PBEsol predicts that TlInTi2S6 (Pmm2) (on the lattice of TlGaTi2S6) (remark: doubtful: the gap is so narrow that the bands may be crossed or inverted) has a calculated energy gap of 0.03 eV.
GFN1-xTB (tight binding) gives Ge3Si (C2/m) (biaxial ε∥ = -1%, (001) plane) a volume per atom of 23.4 A^3/atom.
PBE predicts that the W-Nb-Co compound WNbCo6 (P-6m2) (at 20 GPa) has a unit-cell edge length a of 5.015 Å, a c-axis length of 4.027 Å, a mass per unit volume of 11.93 g/cc, a mean nearest-neighbour distance of 2.431 Å and an average Nb-site bond length (12 nearest neighbors) of 2.515 Å.
PBE gives Ag3Pd3Sn2 (Pmm2) an average DOS within approximately ±0.2 eV of the Fermi level of 0.412 states/eV per atom.
PBEsol gives HfSi3O8 (C2) (at 9 GPa) a CBM effective mass of 2.07 mₑ.
LDA gives the magnesium titanium tin oxide Mg2TiSn3O10 (Cm) (biaxial ε∥ = +2.25%, (001) plane) (remark: doubtful) a hole conductivity effective mass (directional harmonic mean) of 2.518 mₑ and a strain energy Es of 11.84 meV atom⁻¹.
PET-OMAD-S (machine-learned potential) predicts that the potassium magnesium yttrium nitride KMgYN2 (P-4m2) (at 3 GPa) has a volume per atom of 19.8 A^3/atom.
r2SCAN+D3(BJ) predicts that the niobium molybdenum selenide NbMoSe4 (Cm) (uniaxial strain ε = -1.5% along [100]) has a distance from niobium to the furthest atom in its first coordination sphere of 2.587 Å and an average lateral strain of 0.138 %.
PET-OMAD-S (machine-learned potential) predicts that Li2Au (R3m) has a formation energy per atom of -0.25 eV per atom.
LDA gives the potassium scandium hafnium oxide KScHf2O6 (P4/mmm) (remark: doubtful: it includes the strain energy of another functional's geometry) a formation energy per atom of -3.25 eV per atom.
LDA gives vanadium nitride (P63/mmc) (biaxial ε∥ = -3%, (0001) plane) a volume per atom of 7.9 A^3/atom. Experimentally, unstrained VN (Fm-3m) has a volume of 8.77 Å³/atom (diffraction).
HSE06@PBE predicts that the magnesium cadmium zinc oxide Mg3CdZn2O6 (Cm) (biaxial ε∥ = +1.2%, (001) plane) has a calculated energy gap of 3.15 eV.
SevenNet-l3i5 (machine-learned potential) gives MgH2TeO5 (C2/c) a modulus of rigidity (Hill average) of 21.76 GPa, a VRH Young's modulus of 54.94 GPa, a Poisson's ratio νH in the Hill approximation of 0.262, a longitudinal wave velocity of the polycrystalline aggregate of 4.406 km/s, a transverse sound velocity vt of the polycrystalline aggregate of 2.502 km/s and a Debye temperature from elastic constants of 357.6 K.
PET-MAD-S 1.6 (machine-learned potential) gives PdSe2 (Pa-3) (-1% uniaxial strain along [111]) a strain energy Es of 0.406 meV atom⁻¹ and a uniaxial stress (tension positive) of -0.647 GPa.
PBEsol gives AuAgIn (P63/mmc) a formation energy per atom of -0.05 eV per atom.
PBEsol predicts that ScGa2AlS6 (R3) has an elastic stiffness c13 of 60.16 GPa, an elastic stiffness c33 of 145.9 GPa, an elastic stiffness c44 of 27.93 GPa, a Poisson's ratio νH in the Hill approximation of 0.353, a longitudinal wave velocity of the polycrystalline aggregate of 6.035 km/s and a transverse sound velocity vt of the polycrystalline aggregate of 2.878 km/s.